Relaxed structures from a DFT study of Zn on Bi's site in SrBi2Ta2O9 (Cmc21)

They can include metastable forms and reference structures, such as a clean host or a free molecule. Learned potentials proposed many of the starting structures, and made any amorphous part.

A periodic cell (Bi15O72Sr8Ta16Zn, charge +3), relaxed in r2SCAN with forces of up to 0.17 eV/Å left:
112
Lattice="0 0 -11.1166 0 11.1055 -5.5583 12.5713 -2.7764 0" pbc="T T T"
O 1.663 8.373 -15.46
O 10.361 8.444 -15.531
O 6.272 8.31 -15.07
O 12.52 3.942 -14.17
O 8.618 4.584 -14.146
Ta 2.042 6.975 -14.053
O 3.915 7.298 -14.091
Ta 10.484 4.193 -14.035
Sr 0.011 9.772 -14.037
Bi 7.487 6.701 -13.548
Bi 4.906 9.367 -13.491
Bi 5.204 3.684 -13.269
O 10.448 2.703 -12.774
O 1.918 5.548 -12.761
O 10.385 8.286 -12.768
O 1.619 2.777 -12.67
O 10.879 5.532 -12.662
O 1.675 8.344 -12.694
O 6.293 5.278 -12.367
O 6.264 8.125 -12.288
O 6.225 2.415 -12.007
O 3.912 4.015 -11.655
O 3.926 9.221 -11.355
O 8.643 0.892 -11.331
O 12.566 1.668 -11.272
Ta 2.002 4.201 -11.295
O 8.623 6.473 -11.291
Sr 0.012 6.977 -11.271
Ta 10.471 6.957 -11.268
Ta 2.102 9.745 -11.267
O 0.027 10.036 -11.339
Sr 12.559 -1.385 -11.226
Ta 10.461 1.39 -11.247
Bi 7.511 -1.333 -10.714
Bi 4.971 7.005 -10.674
Bi 7.77 4.345 -10.595
Zn 5.511 1.584 -10.356
O 2.017 0.046 -9.955
O 10.365 2.889 -10.014
O 2.165 5.62 -9.979
O 10.449 8.416 -9.975
O 10.91 0.071 -9.882
O 1.741 2.828 -9.923
O 10.934 5.63 -9.906
O 1.704 8.404 -9.884
O 6.28 0.004 -9.461
O 6.283 5.512 -9.537
O 6.261 8.344 -9.52
O 6.812 2.665 -9.16
O 4.06 1.722 -8.874
Ta 2.248 1.423 -8.556
O 8.706 4.684 -8.585
O 0.015 6.703 -8.634
O 3.953 7.284 -8.553
O 12.535 -1.594 -8.527
Ta 10.538 -1.329 -8.471
O 8.645 -0.694 -8.468
Sr 0.058 4.169 -8.465
Ta 10.564 4.214 -8.485
Ta 2.083 6.981 -8.487
Sr 12.563 6.988 -8.476
Bi 7.366 0.996 -7.851
Bi 5.171 3.913 -7.889
Bi 7.568 6.742 -7.904
Bi 4.982 9.462 -7.861
O 2.231 -0.007 -7.201
O 10.565 2.746 -7.237
O 1.815 2.757 -7.161
O 2.044 5.522 -7.186
O 10.456 8.274 -7.207
O 10.928 -0.02 -7.091
O 10.912 5.534 -7.103
O 1.663 8.322 -7.125
O 6.318 5.375 -6.75
O 6.135 -0.219 -6.668
O 6.26 8.139 -6.704
O 6.271 2.493 -6.621
O 8.611 1.121 -6.129
O 4.003 3.85 -5.807
O 8.62 6.476 -5.78
O 12.534 7.214 -5.762
O 3.909 9.265 -5.768
Sr 0.038 1.433 -5.73
Ta 10.524 1.415 -5.743
O 12.535 1.614 -5.74
Ta 2.164 4.167 -5.719
Sr -0.001 6.939 -5.691
Ta 10.483 6.948 -5.685
Ta 2.079 9.717 -5.705
Bi 4.97 7.018 -5.158
Bi 7.439 -1.37 -5.138
Bi 4.991 1.474 -5.063
Bi 7.589 4.339 -5.09
O 10.383 2.87 -4.454
O 2.25 0.11 -4.398
O 1.705 2.832 -4.365
O 2.12 5.623 -4.423
O 10.736 0.067 -4.341
O 10.862 5.629 -4.316
O 6.257 0.059 -3.952
O 6.173 5.538 -3.93
O 6.278 2.854 -3.811
O 0.029 1.185 -3.04
Sr 12.531 1.421 -2.958
Ta 10.431 -1.356 -2.918
O 8.575 -1.041 -2.931
Ta 2.018 1.444 -2.913
O 3.919 2.067 -2.917
Bi 7.571 1.026 -2.248
O 2.118 -0.022 -1.636
O 10.9 -0.028 -1.562
O 6.303 -0.282 -1.136

A periodic cell (Bi15O72Sr8Ta16Zn, charge +3), relaxed in HSE06 with forces of up to 0.29 eV/Å left:
112
Lattice="0 0 -11.1166 0 11.1055 -5.5583 12.5713 -2.7764 0" pbc="T T T"
O 10.386 8.399 -15.511
O 1.699 8.351 -15.413
O 6.341 8.32 -15.07
O 12.518 3.956 -14.119
O 8.578 4.225 -13.988
Ta 10.545 4.211 -13.984
Ta 2.094 6.978 -13.997
O 3.928 7.341 -14.034
Sr 0.015 9.765 -13.997
Bi 7.484 6.681 -13.562
Bi 4.937 9.532 -13.478
Bi 4.92 3.947 -13.313
O 10.55 2.691 -12.724
O 1.974 5.547 -12.674
O 10.516 8.255 -12.712
O 1.706 2.756 -12.632
O 10.812 5.511 -12.603
O 1.622 8.31 -12.647
O 6.337 2.557 -12.501
O 6.258 8.176 -12.376
O 6.238 5.467 -12.332
O 3.873 9.359 -11.484
O 3.927 3.968 -11.409
O 8.526 1.284 -11.283
O 12.545 7.175 -11.254
Sr 0.014 1.43 -11.167
Ta 10.376 1.417 -11.187
O 12.56 1.543 -11.218
Sr 12.568 4.129 -11.205
Ta 2.061 4.17 -11.204
O 8.617 6.677 -11.243
Ta 10.486 6.957 -11.187
Ta 2.039 9.714 -11.229
Zn 6.444 1.574 -10.845
Bi 5.012 7.013 -10.833
Bi 7.709 4.52 -10.605
Bi 7.697 -1.392 -10.428
O 2.132 0.023 -9.858
O 10.487 2.882 -9.928
O 2.113 5.595 -9.876
O 1.709 8.353 -9.861
O 10.453 8.42 -9.927
O 10.719 0.055 -9.838
O 1.801 2.796 -9.828
O 10.888 5.602 -9.837
O 6.349 0.029 -9.734
O 6.138 8.491 -9.727
O 6.284 5.728 -9.59
O 6.508 3.004 -9.52
O 12.5 -1.581 -8.587
O 8.585 -1.163 -8.486
Sr 12.555 1.378 -8.461
O 8.674 4.648 -8.528
O 0.026 6.707 -8.515
O 3.912 7.437 -8.479
Ta 10.547 -1.385 -8.412
Ta 2.204 1.43 -8.424
Ta 10.517 4.21 -8.418
Ta 2.027 6.961 -8.41
Sr 0.028 9.739 -8.425
O 3.981 1.758 -8.211
Bi 5.085 3.884 -8.214
Bi 4.857 9.285 -7.988
Bi 7.569 6.84 -7.917
Bi 7.549 1.163 -7.809
O 10.512 2.723 -7.17
O 10.515 8.234 -7.181
O 1.97 -0.007 -7.114
O 10.848 -0.049 -7.051
O 1.635 2.766 -7.073
O 2.105 5.522 -7.093
O 1.637 8.316 -7.071
O 10.927 5.5 -7.039
O 6.267 2.706 -6.809
O 6.273 5.445 -6.848
O 6.208 8.192 -6.794
O 6.297 -0.197 -6.697
O 8.623 1.104 -5.861
O 8.626 6.593 -5.879
O 3.89 9.274 -5.863
Sr 0.013 1.376 -5.677
Ta 10.469 1.402 -5.661
O 12.552 1.603 -5.681
O 3.889 3.658 -5.653
Ta 2.036 4.146 -5.651
Ta 10.498 6.965 -5.669
Sr 0.006 6.94 -5.628
O 12.539 7.187 -5.641
Ta 2.088 9.74 -5.641
Bi 7.536 -1.521 -5.406
Bi 7.538 4.425 -5.402
Bi 4.916 1.809 -5.279
Bi 5.049 7.066 -5.178
O 10.435 2.817 -4.368
O 2.057 0.034 -4.32
O 10.73 0.044 -4.251
O 1.635 2.775 -4.276
O 2.089 5.577 -4.324
O 10.738 5.595 -4.265
O 6.391 2.851 -4.125
O 6.362 5.646 -4.093
O 6.945 -0.001 -3.701
O 8.466 -1.514 -2.989
O 3.94 1.787 -3.028
O 12.498 -1.572 -2.914
Ta 10.609 -1.374 -2.865
Ta 2.146 1.423 -2.877
Sr 12.561 1.428 -2.838
Bi 7.896 2.076 -2.756
O 7.47 -0.649 -2.548
O 2.02 -0.029 -1.564
O 10.686 -0.055 -1.482

A periodic cell (Bi15O72Sr8Ta16Zn, charge +2, net moment 1 μB), relaxed in HSE06 with forces of up to 0.13 eV/Å left:
112
Lattice="0 0 -11.1166 0 11.1055 -5.5583 12.5713 -2.7764 0" pbc="T T T"
O 10.522 8.361 -15.515
O 1.715 8.341 -15.444
O 6.228 8.45 -15.172
O 8.68 4.576 -14.213
O 3.947 7.166 -14.187
O 0.008 6.703 -14.052
Ta 10.5 4.172 -14.018
Ta 2.085 6.95 -14.02
Sr 0.017 9.732 -14.008
Bi 5.109 9.537 -13.546
Bi 7.619 6.703 -13.407
O 10.479 2.706 -12.727
O 2.127 5.487 -12.719
O 10.856 5.513 -12.656
O 1.736 8.298 -12.657
O 10.458 8.274 -12.736
O 1.753 2.751 -12.638
O 6.325 5.258 -12.517
O 6.312 8.189 -12.335
O 4.727 2.728 -11.692
O 8.638 6.548 -11.389
O 8.598 1.028 -11.286
O 4.063 3.775 -11.294
Sr 12.549 4.214 -11.252
O 0.048 4.447 -11.288
O 12.539 7.169 -11.339
O 3.935 9.337 -11.251
Sr 0.001 1.343 -11.222
Ta 10.399 1.369 -11.235
Ta 1.897 4.18 -11.238
Ta 10.513 6.945 -11.24
Ta 2.113 9.703 -11.235
Bi 7.502 -1.173 -10.688
Bi 4.985 7.212 -10.659
Bi 7.628 4.367 -10.547
Zn 5.204 1.512 -10.108
O 10.475 2.834 -9.968
O 2.197 5.572 -9.956
O 2.048 0.011 -9.936
O 10.908 0.045 -9.888
O 1.698 2.798 -9.887
O 10.895 5.599 -9.882
O 1.671 8.337 -9.889
O 10.432 8.392 -9.934
O 6.322 5.72 -9.575
O 6.265 8.505 -9.569
O 6.252 0.04 -9.481
O 6.41 2.962 -9.419
O 8.661 -1.022 -8.603
O 3.94 1.703 -8.624
O 8.692 4.594 -8.626
O 0.015 6.655 -8.574
O 3.929 7.347 -8.592
Ta 10.493 -1.381 -8.474
O 0.015 1.165 -8.512
Ta 2.108 1.385 -8.469
Ta 10.547 4.168 -8.463
Ta 2.098 6.95 -8.459
Sr 0.029 9.733 -8.462
Sr 12.569 1.36 -8.404
Bi 7.593 1.204 -7.867
Bi 5.137 3.997 -7.937
Bi 7.558 6.825 -7.929
Bi 5.015 9.62 -7.924
O 2.11 -0.059 -7.157
O 10.465 2.72 -7.183
O 2.121 5.493 -7.161
O 10.428 8.268 -7.17
O 10.862 -0.046 -7.101
O 1.767 2.732 -7.09
O 10.915 5.499 -7.104
O 1.686 8.271 -7.105
O 6.343 -0.186 -6.791
O 6.377 5.429 -6.842
O 6.261 8.243 -6.822
O 6.312 2.653 -6.723
O 8.651 1.014 -5.793
O 12.565 1.595 -5.788
O 8.666 6.49 -5.784
O 3.922 9.313 -5.822
O 0.005 9.94 -5.792
Sr 0.017 1.376 -5.701
Ta 10.503 1.363 -5.681
Ta 2.108 4.141 -5.679
Sr 0.024 6.904 -5.662
Ta 10.509 6.905 -5.678
Ta 2.068 9.71 -5.692
O 3.95 3.811 -5.603
Bi 7.529 -1.266 -5.252
Bi 4.966 7.233 -5.258
Bi 7.622 4.377 -5.201
Bi 5.034 1.615 -5.114
O 2 0.028 -4.371
O 10.512 2.812 -4.389
O 2.021 5.569 -4.372
O 10.885 0.023 -4.318
O 1.654 2.785 -4.314
O 10.928 5.571 -4.326
O 6.377 0.138 -4.06
O 6.248 5.654 -4.117
O 6.239 2.965 -3.912
O 3.916 1.674 -3.108
O 12.524 -1.612 -2.914
Ta 10.541 -1.382 -2.884
O 8.665 -0.872 -2.933
Ta 2.114 1.402 -2.912
Sr 12.562 1.406 -2.947
Bi 5.002 4.414 -2.86
Bi 7.642 0.981 -2.495
O 2.09 -0.063 -1.615
O 10.896 -0.009 -1.508
O 6.305 -0.078 -1.263

A periodic cell (Bi15O72Sr8Ta16Zn, charge +1), relaxed in HSE06 with forces of up to 0.10 eV/Å left:
112
Lattice="0 0 -11.1166 0 11.1055 -5.5583 12.5713 -2.7764 0" pbc="T T T"
O 10.49 8.389 -15.552
O 1.657 8.335 -15.437
O 6.306 8.52 -15.11
O 8.653 4.517 -14.065
O 0.013 6.681 -14.056
O 3.915 7.345 -14.142
Ta 10.497 4.181 -13.991
Ta 2.074 6.936 -14.013
Sr 0.018 9.744 -14.007
Bi 4.987 3.968 -13.357
Bi 7.533 6.744 -13.399
Bi 4.951 9.523 -13.361
O 10.494 2.691 -12.754
O 10.421 8.241 -12.768
O 1.665 2.728 -12.651
O 2.164 5.468 -12.721
O 1.695 8.276 -12.655
O 10.895 5.509 -12.636
O 6.215 8.17 -12.322
O 6.234 2.683 -12.217
O 6.268 5.456 -12.25
O 8.668 0.997 -11.389
O 3.923 9.327 -11.388
O 0.026 9.987 -11.354
O 3.907 3.622 -11.285
O 0.022 4.414 -11.315
O 8.651 6.581 -11.298
Sr 12.56 -1.42 -11.217
Ta 10.495 1.369 -11.235
Ta 2.077 4.125 -11.228
Sr 0.011 6.926 -11.233
Ta 10.482 6.937 -11.237
Ta 2.061 9.718 -11.248
O 6.05 0.13 -10.881
Bi 7.687 -1.396 -10.694
Bi 5.059 7.062 -10.721
Bi 7.581 4.319 -10.599
Zn 5.118 2.035 -10.541
O 1.968 0.004 -9.951
O 10.459 2.845 -9.979
O 10.516 8.396 -9.977
O 10.894 0.043 -9.876
O 1.641 2.787 -9.871
O 2.143 5.579 -9.938
O 10.923 5.596 -9.88
O 1.699 8.357 -9.884
O 6.242 8.427 -9.558
O 6.284 5.661 -9.503
O 6.426 2.962 -9.361
O 3.971 1.641 -8.86
O 8.618 -1.036 -8.743
O 8.684 4.598 -8.57
O 0.009 6.66 -8.563
O 12.521 -1.615 -8.486
Ta 10.502 -1.388 -8.463
Ta 2.18 1.388 -8.522
Ta 10.512 4.173 -8.468
Ta 2.056 6.934 -8.454
Sr 12.568 6.955 -8.459
O 3.906 7.365 -8.491
Sr 0.01 4.128 -8.433
Bi 5.165 4.033 -7.921
Bi 7.575 6.78 -7.89
Bi 4.879 9.368 -7.914
Bi 7.608 1.318 -7.678
O 2.152 -0.063 -7.205
O 10.461 2.703 -7.206
O 2.093 5.489 -7.158
O 10.484 8.243 -7.206
O 10.767 -0.058 -7.088
O 1.809 2.72 -7.119
O 10.897 5.484 -7.086
O 1.624 8.27 -7.108
O 6.283 -0.105 -6.86
O 6.349 5.434 -6.769
O 6.261 8.212 -6.779
O 6.332 2.705 -6.647
O 8.623 1.124 -5.781
O 12.536 1.578 -5.811
O 8.645 6.61 -5.8
O 12.551 7.159 -5.794
O 3.856 9.223 -5.84
Sr 0.013 1.4 -5.707
Ta 10.532 1.396 -5.663
O 3.96 3.806 -5.658
Ta 2.147 4.125 -5.677
Sr 0.006 6.901 -5.655
Ta 10.505 6.91 -5.684
Ta 2.042 9.678 -5.686
Bi 7.531 4.366 -5.052
Bi 5.035 7.147 -5.075
Bi 7.511 -1.195 -4.981
Bi 5.01 1.613 -5.004
O 2.119 0.05 -4.4
O 10.514 2.85 -4.402
O 2.048 5.583 -4.387
O 10.847 0.043 -4.312
O 1.659 2.797 -4.334
O 10.879 5.584 -4.303
O 6.291 0.149 -3.898
O 6.276 2.926 -3.884
O 6.313 5.714 -3.946
O 8.641 -1.078 -3.013
O 0.008 1.141 -2.996
O 3.896 1.817 -3.023
Ta 10.492 -1.385 -2.895
Ta 2.058 1.393 -2.892
Sr 0.008 4.165 -2.884
Bi 7.506 1.371 -2.241
O 2.09 -0.078 -1.629
O 10.9 -0.063 -1.533
O 6.175 -0.044 -1.189

A periodic cell (Bi15O72Sr8Ta16Zn, charge -1), relaxed in HSE06 with forces of up to 0.12 eV/Å left:
112
Lattice="0 0 -11.1166 0 11.1055 -5.5583 12.5713 -2.7764 0" pbc="T T T"
O 10.453 8.408 -15.51
O 1.657 8.373 -15.407
O 6.246 8.442 -15.105
O 12.536 3.926 -14.101
O 8.634 4.565 -14.098
O 3.893 7.31 -14.108
Ta 10.471 4.189 -13.994
Ta 2.056 6.96 -14.001
Sr 12.567 6.983 -13.979
Bi 7.518 6.723 -13.458
Bi 5.022 9.539 -13.478
Bi 4.994 3.944 -13.364
O 10.465 2.711 -12.723
O 2.003 5.522 -12.7
O 10.481 8.254 -12.727
O 1.69 2.753 -12.615
O 10.877 5.505 -12.611
O 1.653 8.298 -12.63
O 6.257 2.591 -12.348
O 6.294 5.412 -12.314
O 6.23 8.183 -12.332
O 3.913 3.946 -11.375
O 3.893 9.355 -11.354
O 8.6 1.055 -11.272
O 12.54 1.609 -11.262
O 8.644 6.59 -11.325
O 12.551 7.187 -11.287
Sr 12.563 -1.363 -11.181
Ta 10.441 1.393 -11.205
Sr 12.563 4.14 -11.2
Ta 2.086 4.17 -11.205
Ta 10.487 6.936 -11.211
Ta 2.06 9.713 -11.218
Zn 5.927 1.514 -10.776
Bi 5.027 7.136 -10.681
Bi 7.55 -1.248 -10.643
Bi 7.582 4.391 -10.629
O 2.1 0.048 -9.893
O 10.447 2.868 -9.941
O 2.058 5.617 -9.909
O 10.483 8.407 -9.944
O 10.841 0.062 -9.832
O 1.738 2.817 -9.831
O 10.887 5.606 -9.838
O 1.66 8.365 -9.848
O 6.31 5.721 -9.56
O 6.319 0.086 -9.543
O 6.421 2.933 -9.475
O 6.225 8.488 -9.546
O 12.537 -1.607 -8.537
O 8.638 -1.046 -8.546
O 12.544 3.917 -8.506
O 8.663 4.619 -8.543
O 3.898 7.348 -8.531
Ta 10.497 -1.373 -8.428
Ta 2.139 1.42 -8.428
Sr 12.561 1.394 -8.429
Ta 10.497 4.187 -8.423
Ta 2.072 6.971 -8.422
Sr 12.564 6.974 -8.419
O 3.922 1.787 -8.297
Bi 5.05 3.842 -8.017
Bi 7.543 1.164 -7.895
Bi 7.522 6.735 -7.872
Bi 5.013 9.548 -7.851
O 10.432 2.709 -7.167
O 10.456 8.256 -7.177
O 2.027 -0.047 -7.134
O 10.863 -0.044 -7.051
O 1.62 2.753 -7.062
O 2.073 5.509 -7.138
O 1.645 8.303 -7.065
O 10.897 5.51 -7.048
O 6.29 -0.156 -6.771
O 6.283 2.623 -6.75
O 6.298 5.395 -6.77
O 6.235 8.192 -6.744
O 3.889 3.746 -5.759
O 8.644 6.573 -5.775
O 3.889 9.308 -5.784
O 8.639 0.981 -5.749
O 12.535 1.652 -5.728
Ta 2.073 4.147 -5.664
Ta 10.479 6.943 -5.654
O 12.561 7.218 -5.727
Sr 12.561 -1.396 -5.65
Ta 10.474 1.386 -5.647
Sr 12.563 4.156 -5.634
Ta 2.069 9.732 -5.644
Bi 7.519 -1.217 -5.118
Bi 5.01 1.602 -5.144
Bi 7.502 4.332 -5.141
Bi 5.018 7.097 -5.126
O 2.055 0.049 -4.35
O 10.43 2.853 -4.381
O 2.075 5.602 -4.362
O 10.882 0.055 -4.27
O 1.646 2.815 -4.285
O 10.871 5.614 -4.279
O 6.298 0.139 -3.994
O 6.279 2.876 -3.997
O 6.302 5.688 -4.003
O 8.634 -1.02 -3.024
O 3.896 1.772 -3.019
O 12.551 -1.612 -2.925
Ta 10.475 -1.369 -2.875
Ta 2.07 1.413 -2.873
Sr 12.556 1.41 -2.845
Bi 7.507 1.194 -2.428
O 2.083 -0.046 -1.581
O 10.827 -0.043 -1.488
O 6.33 -0.12 -1.194

A periodic cell (Bi15O72Sr8Ta16Zn, net moment 1 μB), relaxed in HSE06 with forces of up to 0.14 eV/Å left:
112
Lattice="0 0 -11.1166 0 11.1055 -5.5583 12.5713 -2.7764 0" pbc="T T T"
O 10.438 8.41 -15.511
O 1.658 8.38 -15.41
O 6.262 8.435 -15.091
O 12.543 3.933 -14.108
O 8.635 4.57 -14.091
O 3.892 7.336 -14.101
Ta 10.472 4.196 -13.99
Ta 2.048 6.964 -14
Sr 12.562 6.98 -13.981
Bi 7.519 6.724 -13.472
Bi 4.979 9.513 -13.426
Bi 4.982 3.945 -13.339
O 10.479 2.722 -12.721
O 2.009 5.526 -12.706
O 10.465 8.258 -12.722
O 1.694 2.756 -12.616
O 10.875 5.513 -12.611
O 1.648 8.302 -12.63
O 6.318 2.622 -12.358
O 6.296 5.413 -12.306
O 6.213 8.158 -12.316
O 3.914 3.959 -11.388
O 3.885 9.361 -11.372
O 8.596 1.093 -11.276
O 12.552 1.617 -11.255
O 8.637 6.564 -11.31
O 12.542 7.193 -11.278
Sr 12.561 -1.353 -11.183
Ta 10.435 1.4 -11.205
Sr 12.557 4.145 -11.199
Ta 2.083 4.179 -11.202
Ta 10.483 6.941 -11.206
Ta 2.043 9.721 -11.218
Zn 6.143 1.438 -10.891
Bi 7.606 4.417 -10.66
Bi 5.019 7.097 -10.674
Bi 7.588 -1.317 -10.611
O 2.091 0.057 -9.893
O 10.455 2.872 -9.939
O 2.083 5.633 -9.909
O 10.459 8.415 -9.943
O 10.827 0.066 -9.835
O 1.741 2.824 -9.825
O 10.873 5.611 -9.835
O 1.658 8.374 -9.849
O 6.341 0.097 -9.569
O 6.404 2.83 -9.568
O 6.303 5.681 -9.559
O 6.211 8.461 -9.544
O 8.624 -1.069 -8.563
O 12.519 -1.606 -8.539
O 12.546 3.927 -8.503
O 8.647 4.597 -8.539
O 3.89 7.417 -8.489
Ta 10.503 -1.374 -8.427
Ta 2.123 1.424 -8.425
Sr 12.55 1.403 -8.435
Ta 10.488 4.19 -8.423
Ta 2.053 6.983 -8.418
Sr 12.555 6.981 -8.416
O 3.908 1.792 -8.257
Bi 5.013 3.787 -7.974
Bi 7.583 1.151 -7.852
Bi 7.516 6.716 -7.861
Bi 4.968 9.488 -7.84
O 10.432 2.714 -7.164
O 10.449 8.266 -7.176
O 2.011 -0.044 -7.139
O 10.844 -0.039 -7.056
O 1.596 2.755 -7.068
O 2.072 5.516 -7.146
O 10.882 5.516 -7.051
O 1.628 8.311 -7.064
O 6.309 -0.181 -6.768
O 6.3 2.615 -6.761
O 6.27 5.407 -6.746
O 6.249 8.218 -6.728
O 3.888 3.743 -5.838
O 8.635 6.58 -5.769
O 3.877 9.299 -5.803
O 8.637 0.988 -5.747
O 12.538 1.657 -5.73
Ta 2.061 4.152 -5.673
Ta 10.475 6.947 -5.654
O 12.553 7.226 -5.725
Sr 12.557 -1.388 -5.642
Ta 10.477 1.394 -5.642
Sr 12.557 4.166 -5.633
Ta 2.057 9.74 -5.643
Bi 7.51 -1.265 -5.113
Bi 5.003 1.581 -5.126
Bi 7.496 4.343 -5.13
Bi 5.01 7.09 -5.114
O 2.057 0.056 -4.355
O 10.426 2.856 -4.378
O 2.095 5.604 -4.37
O 10.875 0.063 -4.271
O 1.661 2.824 -4.291
O 10.865 5.617 -4.282
O 6.302 0.118 -3.99
O 6.284 2.858 -3.999
O 6.285 5.683 -3.978
O 8.626 -0.989 -3.005
O 3.899 1.776 -3.027
O 12.544 -1.6 -2.932
Ta 10.476 -1.363 -2.87
Ta 2.07 1.419 -2.87
Sr 12.558 1.414 -2.84
Bi 7.567 1.182 -2.508
O 2.075 -0.043 -1.588
O 10.824 -0.032 -1.488
O 6.321 -0.022 -1.152

A periodic cell (Bi15O72Sr8Ta16Zn, charge +3), relaxed in DD-RSH-CAM with forces of up to 0.11 eV/Å left:
112
Lattice="0 0 -11.1166 0 11.1055 -5.5583 12.5713 -2.7764 0" pbc="T T T"
O 10.441 8.355 -15.479
O 1.687 8.352 -15.426
O 6.307 8.337 -15.058
O 12.527 3.968 -14.125
O 3.9 7.346 -14.074
O 8.606 4.198 -13.993
Ta 10.557 4.211 -13.989
Ta 2.065 6.98 -14.004
Sr 0.013 9.772 -14.007
Bi 7.465 6.689 -13.519
Bi 4.926 9.522 -13.405
Bi 4.919 3.951 -13.256
O 10.594 2.727 -12.696
O 1.955 5.555 -12.683
O 1.624 8.315 -12.661
O 10.565 8.296 -12.679
O 1.7 2.762 -12.641
O 10.818 5.537 -12.637
O 6.33 2.555 -12.509
O 6.226 8.146 -12.36
O 6.237 5.461 -12.331
O 3.851 9.367 -11.489
O 3.901 3.983 -11.405
O 8.553 1.331 -11.304
O 8.643 6.691 -11.277
O 12.555 7.163 -11.269
Sr 0.008 1.424 -11.176
Ta 10.395 1.422 -11.196
O 12.564 1.539 -11.231
Sr 12.566 4.135 -11.218
Ta 2.033 4.175 -11.206
Ta 10.5 6.957 -11.196
Ta 2.017 9.72 -11.23
Zn 6.531 1.59 -10.825
Bi 5.021 6.996 -10.793
Bi 7.723 4.532 -10.552
Bi 7.68 -1.414 -10.384
O 2.089 0.022 -9.87
O 10.721 0.032 -9.871
O 10.528 2.847 -9.901
O 2.074 5.597 -9.882
O 10.896 5.583 -9.869
O 1.703 8.358 -9.87
O 10.498 8.379 -9.894
O 1.778 2.803 -9.841
O 6.409 0.048 -9.729
O 6.111 8.49 -9.72
O 6.319 5.759 -9.597
O 6.509 3.034 -9.524
O 12.512 -1.563 -8.588
O 8.705 4.64 -8.558
O 8.615 -1.209 -8.5
Sr 12.547 1.382 -8.468
O 0.022 6.725 -8.527
O 3.885 7.438 -8.493
Ta 10.56 -1.387 -8.419
Ta 2.171 1.435 -8.437
Ta 10.54 4.207 -8.423
Ta 2.008 6.963 -8.42
Sr 0.025 9.747 -8.438
O 3.943 1.783 -8.256
Bi 5.078 3.817 -8.197
Bi 4.837 9.25 -7.951
Bi 7.554 6.824 -7.873
Bi 7.536 1.153 -7.743
O 1.963 -0.002 -7.123
O 10.841 -0.024 -7.082
O 1.629 2.77 -7.086
O 10.546 2.762 -7.137
O 2.068 5.529 -7.101
O 10.934 5.525 -7.071
O 1.627 8.316 -7.087
O 10.545 8.275 -7.14
O 6.324 5.395 -6.86
O 6.226 2.648 -6.817
O 6.174 8.148 -6.792
O 6.329 -0.246 -6.674
O 8.647 1.129 -5.853
O 8.651 6.585 -5.882
O 3.857 9.265 -5.879
Sr 0.009 1.379 -5.692
Ta 10.49 1.403 -5.66
O 12.558 1.591 -5.698
O 3.864 3.65 -5.655
Ta 2.016 4.145 -5.658
Ta 10.516 6.961 -5.673
O 12.543 7.163 -5.658
Ta 2.064 9.739 -5.65
Sr 12.569 4.162 -5.639
Bi 7.522 -1.551 -5.351
Bi 7.541 4.461 -5.377
Bi 4.882 1.836 -5.218
Bi 5.023 7.082 -5.106
O 2.024 0.037 -4.329
O 10.753 0.014 -4.286
O 1.62 2.779 -4.289
O 10.485 2.779 -4.335
O 2.056 5.575 -4.336
O 10.749 5.565 -4.294
O 6.378 2.867 -4.131
O 6.387 5.683 -4.098
O 6.968 -0.031 -3.709
O 3.899 1.809 -3.05
O 8.503 -1.505 -3.014
O 12.503 -1.56 -2.915
Ta 10.618 -1.373 -2.868
Ta 2.112 1.432 -2.881
Sr 12.557 1.433 -2.851
Bi 7.872 2.101 -2.759
O 7.512 -0.651 -2.57
O 1.997 -0.021 -1.57
O 10.694 -0.023 -1.517
